First-principles data

ZnCoS2 (space group I-42d)
functional: r2SCAN+rVV10
formation energy: -0.72 eV per atom

Fe3Bi2O7 (space group #4)
functional: r2SCAN+rVV10
net moment per magnetic atom from an unconstrained noncollinear calculation: 0.00 μ_B

NiScF7 (space group P21)
functional: DFT (r2SCAN)
V/N: 11.5 Å³/atom

Nb2ZnMg2Li4S9 (space group #12)
functional: DFT (r2SCAN)
largest atomic magnetic moment: 0.57 μ_B
magnetic polarization J: 0.00 T
E(lowest non-FM order) − E(FM): -12.8 meV per magnetic atom

YAlB2O6 (space group P212121)
functional: r2SCAN+U
theoretical density: 4.30 g/cm³

MoNbO4 (space group #29), (011)-oriented surface
functional: r2SCAN+U
remark: perhaps lowered by a distortion
γ_surf: 1.35 J/m2

In3Rh2Zr3 (space group #189), (11-20)-oriented surface
functional: DFT (r2SCAN)
γ_surf: 1.59 J/m2

Hf2Se5 (space group #63)
functional: r2SCAN+rVV10
calculated Eg: 0.82 eV

Ti3NbFe8Sn4 (space group Pm-3m), (110) surface
functional: DFT (r2SCAN)
γ_surf: 1.67 J/m2

AlScCu2O4 (space group #149)
functional: DFT (r2SCAN)
theoretical density: 4.85 g/cm³
E_compound − E_competing phases: 49 meV/atom
cohesive energy: 5.74 eV per atom

AlInBaSi (space group #63)
functional: DFT (r2SCAN)
formation energy: -0.41 eV per atom

SrSnP2 (space group P212121)
functional: r2SCAN+rVV10
formation energy: -0.70 eV per atom

Cr2IrSe5 (space group P-1)
functional: r2SCAN+rVV10
formation energy: -0.60 eV per atom

Mo3CoTe4 (space group #2)
functional: r2SCAN+rVV10
V/N: 23.5 Å³/atom

CoGaHfS5 (space group P-1)
functional: r2SCAN+rVV10
magnetization M: 0.00 μB/atom

hexagonal Li3P
functional: hybrid DFT (HSE06)
calculated Eg (direct): 2.82 eV

MgSiO3 (space group #67)
functional: DFT (r2SCAN)
V/N: 14.0 Å³/atom
experimental value: MgSiO3 (Pbca): volume = 10.39 Å³/atom (diffraction)

CuWSi2 (space group #12)
functional: DFT (r2SCAN)
magnetization M: 0.00 μB/atom

RbSbO3 (space group #163)
functional: DFT (r2SCAN)
formation energy: -1.74 eV per atom

Cr8GaCd3AsS15 (space group #6)
functional: DFT (r2SCAN)
theoretical density: 4.25 g/cm³
cohesive energy: 3.86 eV per atom

HgGe2Bi2 (space group P-3m1)
functional: r2SCAN+rVV10
V/N: 31.3 Å³/atom

CuF3 (space group #167)
functional: r2SCAN+U+rVV10
shear modulus G: 51 GPa
Young's modulus: 120 GPa

ordered NiSb0.25As0.75 (space group #11)
functional: DFT (r2SCAN)
shear modulus G: 51 GPa
Young's modulus: 137 GPa

Ruddlesden-Popper Al2La2SrO7 (space group #139)
functional: hybrid DFT (HSE06)
formation energy: -3.33 eV per atom